- NbZr$_3$O$_8$ [I4/mmm]: MACE-MPA-0 (machine-learned potential) lowest ω$_{opt}$(Γ) (< 0 if imaginary) -208.1 1/cm
- Sc$_2$GaAlO$_6$ [R3], external pressure of 2.5 GPa: DFT-PBEsol volume change -1.311 %
- silver chromium disulfide (AgCrS$_2$) [R3m], (0001)-plane biaxial strain: +2%: DFT-r2SCAN largest local spin magnetic moment μ$_{spin}$ 2.802 μ_B, E(ε) − E(0) 6.102 meV/atom, average in-plane stress (tensile positive) 2.601 GPa; vs experimental value: unstrained AgCrS2 (R3m): ordered moment = 2.66 μB (for Cr, 1.5 K, neutron powder diffraction)
- ScTaN$_2$ [P6$_3$/mmc], +3% [0001]/[1$\bar{1}$00] shear strain: PET-OMat-S (machine-learned potential) E(ε) − E(0) 5.906 meV/atom, tangential stress 5.716 GPa
- rubidium monoxide (Rb$_2$O) [R$\bar{3}$m]: DFT-PBE (remark: doubtful: the gap is so narrow that the bands may be inverted) effective mass of electrons 0.31 m_e
- ordered Sn$_{0.25}$Si$_{0.25}$Ge$_{0.5}$ [P3m1], (0001)-plane biaxial strain: -2%: DFT-PBE mean atomic volume 25.0 Å³ per atom
- HfTi3O8 [Immm]: DFT-PBE cell length a 6.075 Å, b-axis lattice constant 6.625 Å, unit-cell parameter c 6.678 Å, mass per unit volume 5.561 g cm⁻³, nearest-neighbor distance averaged over all atoms 1.973 Å, minimum first-shell distance around O 1.949 Å
- ScTi$_6$Nb [P$\bar{6}$m2]: DFT-PBEsol computed bandgap 0.00 eV
- 2H-copper indium oxide [P6$_3$/mmc]: DFT-PBEsol (remark: doubtful) harmonic mean of the directional hole effective masses 2.658 m_e
- Ba$_2$ZrSnO$_6$ [P4/mmm]: DFT-PBE (remark: doubtful) harmonic mean of the directional hole effective masses 1.127 m_e
- zirconium silicate (ZrSiO$_4$) [P$\bar{3}$m1]: DFT-PBE mass per unit volume 2.210 g cm⁻³, nearest-neighbor distance averaged over all atoms 1.757 Å, cell length a 5.567 Å; vs experimental value: ZrSiO4 (zircon, I41/amd): density = 4.6 g/cm³ (298 K)
- thortveitite-type magnesium pyroarsenate, (001)-plane biaxial strain: +2%: DFT-PBE mean atomic volume 12.6 Å³ per atom; vs experimental value: unstrained Mg2As2O7 (C2/m): volume = 11.77 Å³/atom (diffraction)
- GeScSbTe$_4$, ultrathin sheet: DFT (LDA) (remark: doubtful) conduction band minimum below the vacuum level 5.17 eV
- zirconium nitride (ZrN) [P6$_3$/mmc], uniaxial [0001] strain of +1%: SevenNet-l3i5 (machine-learned potential) (remark: without LO-TO splitting) highest optical phonon frequency at Γ 725 1/cm
- CuGaAsBr [I2$_1$2$_1$2$_1$], +2.25% [100]/[010] shear strain: MACE-MPA-0 (machine-learned potential) E(ε) − E(0) 0.811 meV/atom, tangential stress 0.467 GPa
- ordered Hf$_{0.5}$Zr$_{0.5}$N [P$\bar{6}$m2], uniaxial [1$\bar{1}$00] strain of +0.8%: PET-OMat-S (machine-learned potential) mean atomic volume 12.0 Å³ per atom
- Ta2VAl9 [Fmmm]: DFT-r2SCAN (remark: doubtful: it includes the strain energy of another functional's geometry) enthalpy of formation -0.35 eV per atom
- TaSn [P$\bar{6}$m2]: PET-OMAD-S (machine-learned potential) mean atomic volume 27.8 Å³ per atom
- SnSi$_3$C$_2$Ge$_2$ [Amm2], external pressure of 3 GPa: SCAN mean atomic volume 16.0 Å³ per atom
- W$_2$Mo$_2$S$_5$Se$_3$ [Cm]: PBE+D3(BJ) mean atomic volume 18.3 Å³ per atom
- CsGeI$_2$Br [Pmmm]: DFT-PBEsol harmonic mean of the directional hole effective masses 0.297 m_e
- ordered Ga$_{0.75}$Al$_{0.25}$P [P3m1]: DFT-r2SCAN (remark: without LO-TO splitting) highest optical phonon frequency at Γ 451 1/cm
- SnCaHf2O6 [Amm2]: SevenNet-l3i5 (machine-learned potential) lowest ω$_{opt}$(Γ) (< 0 if imaginary) -104.8 1/cm
- zinc sulphide (ZnS) [P3m1], (0001)-plane biaxial strain: -1.2%: DFT-PBE E(ε) − E(0) 2.964 meV/atom, average in-plane stress (tensile positive) -1.767 GPa
- HfSn$_3$Se$_6$S$_2$, ultrathin sheet: PBE0@PBE computed bandgap 1.63 eV
- Sn$_2$Hf$_3$Ge$_5$ [R3m]: PET-OMAD-S (machine-learned potential) (remark: without LO-TO splitting) highest optical phonon frequency at Γ 225 1/cm
- SnTaSe$_4$, ultrathin sheet: DFT-PBE computed bandgap 0.00 eV
- cubic tungsten(VI) oxide, (001)-plane biaxial strain: -1%: PET-OMat-S (machine-learned potential) E(ε) − E(0) 5.747 meV/atom, average in-plane stress (tensile positive) -6.575 GPa
- AgAl$_5$ [C2/m]: DFT-PBE (remark: without LO-TO splitting) highest optical phonon frequency at Γ 318 1/cm
- Li$_2$PdCd [Fm$\bar{3}$m]: DFT (LDA) (remark: without LO-TO splitting) highest optical phonon frequency at Γ 426 1/cm
- In$_5$GaAs$_6$ [P31m]: DFT-r2SCAN arithmetic mean of the Voigt and Reuss shear moduli 30.63 GPa, polycrystalline Young's modulus (Hill) 78.43 GPa, C11 104.0 GPa, C12 42.71 GPa, C13 30.26 GPa
- LaGa2 [P6/mmm]: DFT (LDA) mean atomic volume 22.6 Å³ per atom; vs experimental value: volume = 23.72 Å³/atom (293 K, diffraction)